First-principles data

triclinic C10H7F2N3O [P-1], at 1 GPa | SevenNet-0+D3(BJ) (machine-learned potential) | average volume per atom 9.3 Å^3/atom [measured: C10H7F2N3O (P-1) at ambient pressure: volume 10.66 Å³/atom (294 K, diffraction)]
tetragonal BaMg2AgSi [I4mm] | PET-OMAD-S (machine-learned potential) (remark: without LO-TO splitting) | ω_max(Γ) 269 cm⁻¹
rhombohedral LaF2I [R-3m], +3% equibiaxial strain in (0001) | PET-OMAD-S+D3(BJ) (machine-learned potential) | average volume per atom 21.4 Å^3/atom
wurtzite indium monoantimonide, under uniaxial strain of -1.2% in the [0001] direction | DFT-HSE06 | calculated minimum direct band gap 0.418 eV | energy difference ΔE with respect to the unstrained lattice 1.340 meV atom⁻¹ | uniaxial tensile stress (negative in compression) -1.010 GPa [measured: unstrained InSb (sphalerite, F-43m): band gap 0.18 eV (at Γ)]
Nb3Pt4 [I4/mmm] | DFT-r2SCAN | a-axis lattice constant 3.381 Å | c lattice constant 20.31 Å | mass per unit volume 15.14 g/cm³ | average nearest-neighbour interatomic distance 2.726 Å
Ca2RuO4 [Cmce], at 4 GPa | DFT-PBEsol | N(E) within ~0.4 eV of E_F 0.410 states/eV per atom | spin polarisation near the Fermi level -9.21 % | largest local spin magnetic moment μ_spin 0.751 μB [measured: Ca2RuO4 (Pbca): ordered moment 1.3 μB (for Ru, by neutron diffraction, on a powder)]
trigonal ZrPt3Se5Te3 [P3m1] | r2SCAN+rVV10 | a-axis lattice constant 3.827 Å | c lattice constant 22.35 Å | mass per unit volume 8.518 g/cm³ | average nearest-neighbour interatomic distance 2.636 Å | smallest first-neighbour distance of selenium 2.536 Å | maximum first-shell Se–neighbour separation r_max 2.564 Å
half-Heusler ErNiBi [F-43m] | PBEsol+U+SOC | N(E) within ~0.2 eV of E_F 0.067 states/eV per atom | largest local spin magnetic moment μ_spin 2.845 μB | maximum absolute site-resolved orbital moment m_orb 3.420 μB
trigonal RaP2O6 [P-31m] | PET-MAD-S 1.6 (machine-learned potential) | average volume per atom 12.3 Å^3/atom
tetragonal TaTiCo4Al2 [P4/mmm] | DFT-PBEsol (remark: doubtful) | MAE (positive for easy axis) 0.013 meV atom⁻¹ | uniaxial magnetocrystalline anisotropy constant K_u (positive for easy axis) 0.175 MJ/m³
monoclinic Sr2Cu2Cr2TeS5 [Pm] | WC | net magnetization 0.50 μ_B/atom
Rh7Al [Fm-3m] | WC | N(E) within ~0.2 eV of E_F 0.989 states/eV per atom